DFT results

Crystal & Symmetry & Method & Remark & Bulk elastic modulus [GPa] & experimental value \\
\hline
orthorhombic HfP₂S₆ & Fdd2 & PET-MAD-S 1.6 (machine-learned potential) & - & 13 & - \\
hexagonal NbSiC₂ & P6₃mc & SevenNet-0 (machine-learned potential) & doubtful: it relaxed to a cell whose proportions differ from the given one's by over 8% & 187 & - \\
HfSiC2 & P3m1 & PET-OMat-S+D3(BJ) (machine-learned potential) & - & 171 & - \\
Sr3CdFe2O6 & C2/m & PET-OMat-S (machine-learned potential) & - & 87 & - \\
monoclinic Ta₂ScLaO₈ & P2 & SevenNet-l3i5 (machine-learned potential) & - & 136 & - \\
beta-cobalt & - & DFT (PBE) & - & 215 & bulk modulus = 182 GPa (300 K) \\
hexagonal tantalum arsenide (TaAs) & P6₃/mmc & r2SCAN meta-GGA & - & 181 & - \\
zinc selenide (ZnSe) & - & DFT (PBE) & - & 57 & bulk modulus = 62.4 GPa (zincblende) \\